[HSE06 hybrid DFT] YBC [P-6m2, #187]: volume = 10.5 Å³ per atom
[DFT-LDA] chalcopyrite magnesium germanium diarsenide, under 4.5 GPa: volume = 22.5 Å³ per atom
[MS2] HfGe [Cmcm]: volume = 17.7 Å³ per atom
[HSE06 hybrid DFT] TiSiC2 [P3m1, #156]: volume = 11.5 Å³ per atom
[r2SCAN meta-GGA] ZrSi3C4 [R3m, #160]: volume = 11.8 Å³ per atom
[PET-MAD-S 1.6+D3(BJ) (machine-learned potential)] InGaO3 [Cmc2_1, #36]: volume = 12.3 Å³ per atom; vs measured: InGaO3 (P63/mmc): volume 11.42 Å³/atom (diffraction)
[DFT (PBEsol)] KLiSe [Pnma, #62]: volume = 23.2 Å³ per atom; vs measured: KLiSe (P4/nmm): volume 24.62 Å³/atom (diffraction)
[r2SCAN+SOC] Zr2PdNi3Al2 [P3m1, #156]: volume = 15.1 Å³ per atom